## SnPS3 (P21/c), -0.75% biaxial strain in the (001) plane
GGA-PBE results
unit-cell edge length a: 6.576 Å
b-axis lattice constant: 7.647 Å
unit cell dimension c: 11.49 Å
calculated density: 3.387 g/cm3
mean nearest-neighbour (NN) spacing: 2.186 Å
shortest S nearest-neighbour distance: 2.030 Å
experiment: unstrained SnPS3 (monoclinic, first modification): density = 3.54 g/cm³

## tetragonal Rh2CoNiAl4 (P4/mmm)
GGA-PBEsol results
unit-cell edge length a: 5.827 Å
unit cell dimension c: 2.928 Å
calculated density: 7.205 g/cm3
mean nearest-neighbour (NN) spacing: 2.520 Å

## Ti2NbVO8 (Cmm2)
GGA-PBEsol results
unit-cell edge length a: 6.529 Å
b-axis lattice constant: 6.563 Å
unit cell dimension c: 5.919 Å
calculated density: 4.813 g/cm3
mean nearest-neighbour (NN) spacing: 1.949 Å
shortest Nb nearest-neighbour distance: 1.969 Å

## TiNb2N3 (P-3m1)
GGA-PBE results
unit-cell edge length a: 3.065 Å
unit cell dimension c: 7.639 Å
calculated density: 7.369 g/cm3
mean nearest-neighbour (NN) spacing: 2.168 Å

## EuBrI (Pnma)
PBE+U results
unit-cell edge length a: 8.509 Å
b-axis lattice constant: 4.863 Å
unit cell dimension c: 9.834 Å
experiment: a = 8.372, b = 4.74, c = 9.799 Å (293 K, diffraction, on the paper's own axes)

## double perovskite Sr2MgWO6 (I4/m)
LDA results
unit-cell edge length a: 5.497 Å
unit cell dimension c: 7.902 Å
calculated density: 6.668 g/cm3
mean nearest-neighbour (NN) spacing: 2.054 Å
shortest O nearest-neighbour distance: 1.913 Å
d_max from O to its first coordination shell: 2.033 Å
experiment: a = 5.588, c = 7.945 Å (295 K, powder diffraction)

## orthorhombic K2CoFeF7 (Imma)
PBE+U results
unit-cell edge length a: 7.643 Å
b-axis lattice constant: 10.77 Å
unit cell dimension c: 8.081 Å

## BiInO3 (R32)
GGA-PBEsol results
unit-cell edge length a: 5.792 Å
unit cell dimension c: 15.11 Å
calculated density: 8.438 g/cm3
mean nearest-neighbour (NN) spacing: 2.225 Å
shortest Bi nearest-neighbour distance: 2.295 Å
d_max from Bi to its first coordination shell: 2.470 Å